With rSCAN, we obtain for orthorhombic As2 Bi2 Nb3 Ta1 in Pmm2 (remark: doubtful: it includes the strain energy of another functional's geometry) a ΔHf of -0.16 eV atom⁻¹.

Calculations on tetragonal ordered Sc0.5Al0.5N in P4/mmm with LDA yield a ΔHf of -1.78 eV atom⁻¹.

With MACE-MPA-0 (machine-learned potential), we obtain for cubic ordered Rb1.5Li0.5O in Pn-3m a ΔHf of -0.94 eV atom⁻¹.

Calculations on A-type lanthanum sesquioxide with PW91 yield a ΔHf of -3.45 eV atom⁻¹. In the lab, it shows a formation enthalpy of -1793.7 kJ/mol (A-type, 298 K).

With SCAN, we obtain for trigonal Hf2 N6 Nb3 V1 in P3m1 (remark: doubtful: it includes the strain energy of another functional's geometry) a ΔHf of -1.40 eV atom⁻¹.

With r2SCAN, we obtain for rhombohedral O6 Ti1 V3 in R3 (remark: doubtful: it includes the strain energy of another functional's geometry) a ΔHf of -2.80 eV atom⁻¹.

Calculations on rhombohedral Ag1 Au1 Hg6 in R-3m with PBE yield a ΔHf of 0.09 eV atom⁻¹.

With PBE, we obtain for tetragonal lithium metatantalate in P4/mbm a ΔHf of -2.64 eV atom⁻¹. Experiment gives LiTaO3 (rhombohedral, R3c) a formation enthalpy of -1416 kJ/mol, or -2.935 eV/atom (powder, 298 K, oxide melt solution calorimetry with thermochemical cycle).

Calculations on trigonal Bi1 Ga1 Ge2 Te5 in P3m1 with PET-MAD-S 1.6 (machine-learned potential) (remark: doubtful: it includes the strain energy of another functional's geometry) yield a ΔHf of -0.15 eV atom⁻¹.

Calculations on monoclinic Ba1 O6 Sr2 Zn3 in C2 with PBEsol (remark: doubtful: it includes the strain energy of another functional's geometry) yield a ΔHf of -2.09 eV atom⁻¹.

With WC, we obtain for rhombohedral Bi1 La1 O6 Ti2 in R32 a ΔHf of -2.72 eV atom⁻¹.

With PBEsol, we obtain for monoclinic C2 Ge2 Si3 Sn1 in Cm a ΔHf of 0.28 eV atom⁻¹.